{"formula": "AgTlBi2O7", "sg": "I-4m2", "case": "2.5 GPa", "xc": "GGA-PBE", "D(E) averaged from about 0.4 eV below to about 0.4 eV above E_F [states/eV per atom]": 0.296}
{"formula": "Ag2Cu3PdSn2", "sg": "Pm", "xc": "r²SCAN", "remark": "doubtful: it includes the strain energy of another functional's geometry", "formation enthalpy [eV per atom]": -0.02}
{"formula": "In2GaN3", "sg": "Imm2", "xc": "PET-MAD-S 1.6 (machine-learned potential)", "formation enthalpy [eV per atom]": -0.27}
{"formula": "Ir5CoAl6", "sg": "Cmmm", "case": "+1% uniaxial strain along [100]", "xc": "GGA-PBE", "longest center-to-vertex distance in the Co coordination polyhedron [Å]": 2.583, "average strain perpendicular to the loading direction [%]": -0.257}
{"formula": "Hf3Si3N8", "sg": "R3", "case": "+0.75% uniaxial strain along [0001]", "xc": "GGA-PBE", "average strain perpendicular to the loading direction [%]": -0.225}
{"formula": "Cu2AuAg", "sg": "Pmm2", "case": "under biaxial strain of +0.5% in the (001) plane", "xc": "GGA-PBE", "strain energy [meV atom⁻¹]": 0.461, "mean biaxial stress (tension positive) [GPa]": 0.908}
{"formula": "La2ScTl9", "sg": "P-3m1", "xc": "GGA-PBEsol", "atomic volume [Å³/atom]": 26.5}
{"formula": "Cd3F2Br2Cl2", "sg": "Fmmm", "case": "under uniaxial strain of +2% in the [010] direction, other dimensions fixed", "xc": "GGA-PBEsol", "computed band gap E_g [eV]": 2.07}
{"formula": "ordered Ba0.5Sr0.5TiO3", "sg": "P4/mmm", "case": "-0.75% axial strain in the [001] direction", "lab value": "Ba0.5Sr0.5TiO3 (alloy, Pm-3m): smallest direct gap 3.96 eV (film, optical transmittance)", "xc": "GGA-PBEsol", "computed lowest direct band-gap energy E_dir [eV]": 1.988}
{"formula": "C3Si", "sg": "P-4m2", "case": "-2% biaxial strain in the (001) plane", "xc": "GGA-PBEsol", "min. optical phonon freq. at Γ (imag. as negative) [cm⁻¹]": 470.5, "direction-averaged optical dielectric constant": 7.283}
{"formula": "ScAl3O6", "sg": "R3", "case": "+3.6% axial strain in the [0001] direction", "xc": "GGA-PBE", "computed lowest direct band-gap energy E_dir [eV]": 5.370}
{"formula": "TaVMoO8", "sg": "Cm", "case": "under biaxial strain of -1.5% in the (100) plane", "xc": "GGA-PBEsol", "computed band gap E_g [eV]": 1.05}
{"formula": "BaPbRu2O6", "sg": "P4/mmm", "xc": "MACE-MPA-0 (machine-learned potential)", "Voigt–Reuss–Hill shear modulus [GPa]": 55.67, "Hill Young's modulus E_H [GPa]": 150.0, "C11 [GPa]": 210.9, "C12 [GPa]": 134.3, "C13 [GPa]": 139.0, "C33 [GPa]": 232.2}
{"formula": "ScBi2AlO6", "sg": "R3", "xc": "SevenNet-l3i5 (machine-learned potential)", "atomic volume [Å³/atom]": 12.7}
{"formula": "As2S3", "case": "sheet", "xc": "HSE06@PBE", "computed band gap E_g [eV]": 1.68}
{"formula": "cubic ScN", "lab value": "Debye temperature 721 K", "xc": "GGA-PBEsol", "polycrystalline Poisson's ratio ν (Hill average)": 0.190, "aggregate compressional wave velocity V_P [km/s]": 9.981, "polycrystalline transverse sound velocity [km/s]": 6.175, "θ_D from elastic constants [K]": 908.1}
{"formula": "LaRuFe2O6", "sg": "R3", "xc": "GGA-PBE", "remark": "doubtful", "D(E) averaged from about 0.2 eV below to about 0.2 eV above E_F [states/eV per atom]": 0.523, "spin polarization ratio near the Fermi energy [%]": -87.99, "highest spin magnetic moment among all atomic sites [μB]": 3.378}
{"formula": "MgSnPbBr6", "sg": "P312", "case": "2 GPa", "xc": "DFT-LDA", "atomic volume [Å³/atom]": 28.9}
{"formula": "ordered Mg0.375Cd0.625O", "sg": "Pm", "case": "using the Mg3Zn5O8 cell parameters", "xc": "GGA-PBE", "mean distance to the closest neighbouring atom [Å]": 1.958, "average of the 4 shortest interatomic distances from the Cd site [Å]": 2.120}
{"formula": "CaF2", "sg": "Fm-3m", "lab value": "volume 13.59 Å³/atom (298 K, diffraction)", "xc": "PET-MAD-S 1.6 (machine-learned potential)", "atomic volume [Å³/atom]": 13.5}
{"formula": "Sr2HgH6", "sg": "I4/mmm", "xc": "DFT-LDA", "formation enthalpy [eV per atom]": -0.56}
{"formula": "Eu3STe2", "sg": "P-3m1", "xc": "HSE", "net magnetic moment μ [μB/atom]": 3.50}
{"formula": "VReSe4", "case": "two-dimensional structure", "xc": "DFT-LDA", "electron affinity (EA) [eV]": 4.41}
{"formula": "Mg6As2BiSb", "sg": "C2", "xc": "GGA-PBEsol", "remark": "doubtful: it includes the strain energy of another functional's geometry", "energy relative to the ordered Fmm2 structure [meV atom⁻¹]": -16.42}
{"formula": "Ni3Sn4", "sg": "C2/m", "case": "6 GPa", "xc": "DFT-LDA", "D(E) averaged from about 0.2 eV below to about 0.2 eV above E_F [states/eV per atom]": 0.371}
{"formula": "HfO2", "case": "two-dimensional structure", "xc": "RPBE+SOC", "electron affinity (EA) [eV]": 2.81}
{"formula": "Co5Pt3Ni2", "sg": "P4/mmm", "xc": "GGA-PBE", "net magnetic moment μ [μB/atom]": 1.12}
{"formula": "sphalerite (ZnS)", "case": "+1% axial strain in the [111] direction", "lab value": "unstrained ZnS (β, F-43m): band gap 3.6 eV (0 K)", "xc": "rSCAN", "computed band gap E_g [eV]": 2.66}
{"formula": "Rb2LiTe3", "sg": "Cmcm", "xc": "PET-OMat-S (machine-learned potential)", "min. optical phonon freq. at Γ (imag. as negative) [cm⁻¹]": -160.2}
{"formula": "ScNbZr2H6", "sg": "Amm2", "case": "1.5 GPa", "xc": "DFT-LDA", "computed band gap E_g [eV]": 0.00}
{"formula": "ordered PbS0.5Se0.5", "sg": "P4/nmm", "xc": "r²SCAN+rVV10", "min. optical phonon freq. at Γ (imag. as negative) [cm⁻¹]": 13.80}
{"formula": "Sn3SiO8", "sg": "Immm", "xc": "r²SCAN", "atomic volume [Å³/atom]": 11.0}